{"formula": "(Pb, F) co-doped rutile TiO2 with 1 Pb replacing Ti and 2 F replacing O in 8 formula units", "case": "lowest-energy configuration found, zero stress, space group Imm2", "xc": "r²SCAN+rVV10", "remark": "not checked against measurements", "theoretical band gap E_g [eV]": 2.22}
{"formula": "amorphous SiO2 with 4.1 OH/nm²", "case": "(2,4-dimethylpentadienyl)(ethylcyclopentadienyl)ruthenium adsorbed on a full inhibitor layer of acetic acid (bound by AcOH + OH* → C2H3O2* + H2O; 3.4 per nm²), 1.45 nm² supercell", "xc": "transition-state theory on r²SCAN+rVV10", "remark": "not checked against measurements; crowded by its periodic images; one patch of a glass that a learned potential made; the slab has a lower form; with estimated vibrations", "Arrhenius E_des for intact molecular desorption at 250 °C [eV]": 0.63, "log10 A (s⁻¹), molecular desorption, 250 °C": 18.9, "log10 of the rate constant for non-dissociative desorption in s⁻¹ at 150 °C": 11.4, "log10 of the rate constant for non-dissociative desorption in s⁻¹ at 250 °C": 12.8}
{"formula": "4H-CSi", "case": "O_i–Vac_Si center, 4H polytype, charge +1, spin 1/2, on the hexagonal site of Si, about Cs symmetry, nucleus: Si with 4 C at 1.84 to 1.89 Å, 1.84 Å from the atom with the most spin, mean of 3 alike", "xc": "HSE", "remark": "a lower, rearranged state exists; the isotropic part lacks core polarization", "isotropic ²⁹Si hyperfine parameter A_iso [MHz]": 31.9, "²⁹Si anisotropic hyperfine parameter b (with A∥ = a + 2b) [MHz]": 0.74}
{"formula": "Ta(CH3O)* dissociation to Ta* + CH3O* over Si-terminated TaSi2(10-12)", "xc": "harmonic transition-state theory on r²SCAN+rVV10//rev-vdW-DF2", "remark": "the same calculation in rev-vdW-DF2 missed its lab check on barriers; the saddle has no imaginary mode on a rigid slab; the barrier may be too low, as DFT didn't follow the whole path", "base-10 logarithm of the forward reaction rate constant in s⁻¹ at 200 °C": -9.5, "base-10 logarithm of the forward reaction rate constant in s⁻¹ at 300 °C": -5.8, "base-10 logarithm of the forward reaction rate constant in s⁻¹ at 400 °C": -3.2, "log10 of the reverse rate coefficient in s⁻¹ per surface site at 300 °C, for unit coverages of the reacting species": 4.8}
{"formula": "interstitial P in the subsurface of Si-terminated C54-TiSi2(111)", "case": "axes a < b < c, 1.5 P atoms/nm², most stable site up to 2.15 Å deep", "xc": "r²SCAN+rVV10 on rescaled rev-vdW-DF2 geometries", "remark": "the same calculation in rev-vdW-DF2 missed its lab check on pure metals; the clean surface is partly reconstructed; a host atom moved far off its site; metastable, as a structure with a displaced host atom lies over 1 eV lower", "P absorption energy E_abs referenced to gas-phase PH3 − 3/2 H2 (negative values are exothermic) [eV]": 1.56, "energy relative to the adsorbed state P* [eV]": 2.32}
{"formula": "Al2O3/Si(001)", "case": "Al atom (bonded to 6 O at 1.85 to 2.10 Å; 6.2 Å into the amorphous Al2O3 from the interface) in a stack", "xc": "HSE", "remark": "one small model of the interface", "IAO partial charge on Al in the ground state [e]": 1.29}
{"formula": "amorphous In-Ga-Zn-O (In:Ga:Zn = 10:1:1)", "case": "O atom (bonded to 3 In; 3.48 Å from the defect) at an O vacancy holding one H (charge -1; as H on metal; the missing O was bonded to 4 In; nearest metals In at 2.2 Å, In at 2.4 Å, In at 2.5 Å, In at 2.6 Å and In at 2.6 Å)", "xc": "r²SCAN", "remark": "such values missed their lab check; a learned potential made the glass; it may ionize in a larger cell; metals trap two of the electrons, and in HSE06 such forms are almost never as stable as charge +1", "¹⁷O C_Q [MHz]": 6.18, "electric-field-gradient (EFG) asymmetry η": 0.40}
{"formula": "AuBiPb2S3Te2", "sg": "Pmmn", "case": "a < c < b", "experiment": "a = 4.1, b = 12.372, c = 9.344 Å (293 K, diffraction, on the paper's own axes)", "xc": "r²SCAN", "remark": "without dispersion, so weakly bound layers or chains may lie too far apart", "cell length a [Å]": 4.100, "cell length b [Å]": 12.461, "lattice constant c [Å]": 9.581}
{"formula": "gaseous Mo(NtBu)(NMe2)2", "case": "name: (tert-butylimido)bis(dimethylamido)molybdenum", "xc": "r²SCAN-D4//ωB97X-D3(BJ)", "remark": "not checked against measurements", "vertical detachment energy (VDE) of the anion [eV]": 0.56}
{"formula": "initial complex formed between ZnCl2 and HCOOH in the gas phase before protolytic cleavage to Zn(HCOO)Cl and HCl", "case": "spin singlet", "xc": "r²SCAN-D4//ωB97X-D3(BJ)", "remark": "not checked against measurements", "H_rel (298 K, separated reactants as zero) [kJ/mol]": -84.4}
{"formula": "peroxide defect formed by hole self-trapping (charge state +2) in amorphous In-Ga-Zn-O (In:Ga:Zn = 4:2:3)", "case": "average for sites at the top of the valence band, Fermi energy at the bottom of the conduction band, relative to the film without the defect", "xc": "DD-PBE0", "remark": "a learned potential made the glass; not checked against measurements, and a related check on crystals missed", "energy required to form the defect in charge state +2 [eV]": 3.63}
{"formula": "sphalerite-type GaN with Dy occupying 16.7% of the cation sublattice", "case": "fully relaxed, single Ga40Dy8N48 SQS", "xc": "HSE06 on r²SCAN+rVV10 geometries", "remark": "this method missed its lab check; 4f levels left out", "theoretical band gap E_g (counting any defect levels) [eV]": 3.06}
{"formula": "SiH2CH2CHCH2 adsorbed on Co/Si-terminated CoSi(100)", "xc": "rev-vdW-DF2", "longest silicon-hydrogen bond length in the adsorbate [Å]": 1.77}
{"formula": "Ti3B4", "sg": "Immm", "case": "r2SCAN structure, axes a < b < c", "xc": "HSE06 + Boltzmann transport with a constant mean free path", "remark": "not checked against measurements", "relative resistivity change in a transverse magnetic field (orbital effect, averaged over three axes, B times mean free path of 100 T nm) [%]": 1.4, "relative resistivity change in a transverse magnetic field (orbital effect, averaged over three axes, B times mean free path of 1000 T nm) [%]": 35, "orbital contribution to the longitudinal magnetoresistance at Bλ = 100 T nm, averaged over x, y and z [%]": 0.49, "orbital contribution to the longitudinal magnetoresistance at Bλ = 1000 T nm, averaged over x, y and z [%]": 12}
{"formula": "amorphous TiO2 with 4.1 OH/nm²", "case": "reaction O-[C5H13O2Si]* + Hf(NMe2)4 → O-Hf(NMe2)3* + [C5H13O2Si]NMe2* (Hf(NMe2)4 = tetrakis(dimethylamido)hafnium) at a full inhibitor layer of trimethoxy(propyl)silane (bound by Si(nPr)(OMe)3 + H* → SiC5H13O2* + CH4O; 2.0 per nm²), less one molecule per cell,, 10 Pa gas pressure, 1.46 nm² cell", "xc": "transition-state theory on rev-vdW-DF2//r²SCAN+rVV10", "remark": "not checked against measurements; an unconfirmed saddle; one patch of a glass that a learned potential made; other bonds change too; the product can fall back, so it assumes a further step that takes 1 s; with estimated vibrations", "log10(r_net / s⁻¹) per site at 150 °C, competing reactions neglected": -14.6, "log10(r_net / s⁻¹) per site at 250 °C, competing reactions neglected": -14.8, "log10(r_net / s⁻¹) per site at 350 °C, competing reactions neglected": -15.5}
{"formula": "one F atom replacing one O atom in a-Ga2O3", "case": "on a threefold O site with Ga neighbors at 1.83, 1.90 and 1.93 Å in the pristine host, Fermi energy at the conduction band edge, with respect to ½F2 and ½O2", "xc": "HSE06 (relaxed in HSE06)", "remark": "a learned potential made the glass; not checked against measurements; one site in one model", "energy required to form the defect in charge state +1 [eV]": 0.67}
{"formula": "isolated neutral Br–Br atom pair", "case": "zero of energy at infinitely separated atoms, lowest electronic state obtained", "xc": "scalar-relativistic r²SCAN", "remark": "not checked against measurements", "interatomic potential at 2.2 Å [eV]": -2.217}
{"formula": "Ge–Ge bond rupture on OH⁻ attack in aqueous medium (germanium represented by the cluster Ge(GeH3)3–GeH3)", "case": "explicit solvation by 3 extra waters, 1 molar etchant, direct channel, not via an adduct", "xc": "ωB97M-V/C-PCM//B3LYP-D4", "remark": "this method missed its lab check", "ΔG of the reactant complex vs. separated reactants (25 °C) [kJ/mol]": 43.9, "ΔG‡ relative to separated reactants at 25 °C (TS1: Ge–O forming, Ge–Ge breaking, H transfer) [kJ/mol]": 84.3, "ΔG of the intermediate vs. separated reactants (bond broken, new group bound to the center, 25 °C) [kJ/mol]": 92.2, "relative Gibbs energy of TS2 (hydrogen transfer, 25 °C, separated reactants as zero) [kJ/mol]": 115.1, "ΔG of the product complex vs. separated reactants (25 °C) [kJ/mol]": 50.6}
{"formula": "diffusion of the interstitial H along the Σ5 (210)[001] symmetric tilt grain boundary in CsCl-type NiAl", "xc": "GGA-PBEsol", "remark": "not checked against measurements", "diffusion barrier along [001] [eV]": 0.40, "diffusion barrier along [1-20] [eV]": 0.89, "lowest-direction migration energy relative to bulk [eV]": -0.16, "migration barrier in the easiest direction minus the bulk's, plus the segregation energy [eV]": -0.82}
{"formula": "Si–O bond-breaking reaction of the SiO2 model cluster Si(OSiH3)2(OH)-OSiH3 with HF and H3PO4 in water", "case": "extra explicit H2O: 3, etchant: 1 mol/L, preassociated, mechanism: associative", "xc": "ωB97M-V/SMD//B3LYP-D4", "remark": "this method missed its lab check", "ΔE‡_elec(gas) contribution to ΔG‡ (25 °C) [kJ/mol]": -67.7, "continuum solvation component of the Gibbs free energy barrier at 25 °C [kJ/mol]": 50.1, "ZPE contribution to ΔG‡ at 25 °C [kJ/mol]": 14.4, "thermal enthalpy contribution to ΔG‡ at 25 °C [kJ/mol]": -4.5, "entropy term (-TΔS) of the free energy barrier at 25 °C [kJ/mol]": 69.0}
{"formula": "gas-phase dissociative electron attachment e⁻ + CH2OMe → CH3OCH⁻ + H", "case": "parent molecule: methoxymethyl radical", "xc": "CCSD(T)//ωB97X-D3(BJ)", "remark": "not checked against measurements", "thermochemical threshold E_th(0 K) [eV]": 3.70}
{"formula": "gas-phase protolysis IrCp(CO)2 + N2H4 → Ir(NH2NH)(CO)2 + CpH", "xc": "ωB97X-D3(BJ)", "Δ_rS(298 K, 1 bar) [J/(mol K)]": 9.8, "ΔZPE_rxn [kJ/mol]": -1.9}
{"formula": "electron-impact ion-pair formation from gas-phase CF3CH2I producing CF3⁻ and CH2I⁺", "case": "parent molecule: 1,1,1-trifluoro-2-iodoethane", "xc": "ωB97M-V//ωB97X-D3(BJ)", "remark": "not checked against measurements", "thermochemical threshold E_th(0 K) [eV]": 10.70}
{"formula": "an isolated pair of neutral Co and Y atoms", "case": "lowest electronic state found, spin-unrestricted", "xc": "scalar-relativistic r²SCAN", "excess of α over β electrons at an interatomic distance of 0.6 Å": 2, "excess of α over β electrons at an interatomic distance of 0.7 Å": 0.00, "excess of α over β electrons at an interatomic distance of 0.8 Å": 0.00, "excess of α over β electrons at an interatomic distance of 0.9 Å": 0.00, "excess of α over β electrons at an interatomic distance of 1 Å": 0.00, "excess of α over β electrons at an interatomic distance of 1.1 Å": 0.00}
{"formula": "native oxide of tungsten, modeled as amorphous WO3 with 4.1 OH per nm²", "case": "reaction Ru(C6H6)(chd) → Ru(C6H6)* + chd (Ru(C6H6)(chd) = (benzene)(1,3-cyclohexadiene)ruthenium), 10 Pa gas pressure, 1.46 nm² cell", "xc": "transition-state theory on r²SCAN+rVV10", "remark": "this method missed its lab check on sticking probabilities; a lower path may exist; from a constrained structure, not a true saddle; its electronic state is in doubt; may be too low, as electrons probably enter the slab's coarsely sampled conduction band; one patch of a glass that a learned potential made; with estimated vibrations", "log10(r_net / s⁻¹) per site at 150 °C, competing reactions neglected": -10.1, "log10(r_net / s⁻¹) per site at 250 °C, competing reactions neglected": -8.5, "log10(r_net / s⁻¹) per site at 350 °C, competing reactions neglected": -7.3, "log10(r_net / s⁻¹) per site at 450 °C, competing reactions neglected": -6.5}
{"formula": "amorphous In-Ga-Zn-O (In:Ga:Zn = 2:2:1)", "case": "In atom (bonded to 5 O at 2.01 to 2.32 Å), undefected host, quenched structure no. 7", "xc": "HSE06 on r²SCAN geometries", "remark": "such values missed their lab check, which had only other elements; a learned potential made the glass; the sign means little, as η is near 1", "¹¹⁵In quadrupole coupling C_Q (eQV_zz/h) [MHz]": -260}
{"formula": "gaseous ReI4", "case": "name: rhenium tetraiodide", "xc": "binary-encounter-Bethe (BEB) theory on Hartree-Fock orbitals with an ωB97M-V threshold", "remark": "not checked against measurements; its ionization threshold is unsure; Hartree-Fock's electronic state may differ from DFT's", "peak electron-impact total ionization cross section (TICS) [Å²]": 24.3, "position of the maximum in the electron ionisation cross-section [eV]": 56}
{"formula": "CuAu-I AlAs2Ga", "case": "Zn_Al, ordered alloy, under the most favorable growth conditions for the defect, Δμ_Zn = -0.22 eV and Δμ_Al = -1.03 eV relative to the elemental phases", "xc": "r²SCAN with HSE06 band edges", "remark": "not checked against measurements", "E_f(q = -1, E_F = E_VBM) [eV]": 0.82, "defect formation energy with E_F halfway between the VBM and CBM [eV]": -0.10}
{"formula": "gas-phase dissociation HfF3(NMe2) → HfF2(NMe2) + F", "xc": "r²SCAN-D4//ωB97X-D3(BJ)", "remark": "not checked against measurements", "0 K bond dissociation energy [eV]": 6.82}
{"formula": "AlOs", "sg": "Pm-3m", "case": "Os_i", "xc": "r²SCAN", "remark": "not checked against measurements; uses lower magnetic states in which it wasn't relaxed", "effective formation energy at 300 °C and exact stoichiometry [eV]": 6.28}
{"formula": "InGaZnO4 in a low-density amorphous state at 5.53 g/cm³", "case": "mean spectrum of 8 random O atoms, no defects, quench #1, broadening = 1 eV, energy calibrated to expt. ZnO peak", "xc": "LAK with a full core hole on r²SCAN geometries", "remark": "not checked against measurements; a learned potential made the glass", "oxygen K-shell absorption cross-section σ at the spectrum's only peak [Mb]": 0.91}
{"formula": "gaseous AgCl(PH3)⁻", "case": "doublet, anion of: chloro(phosphine)silver", "xc": "ωB97X-D3(BJ)", "R_Ag–Cl [Å]": 2.423, "R_Ag–P [Å]": 2.476, "chlorine–silver–phosphorus angle [deg]": 157}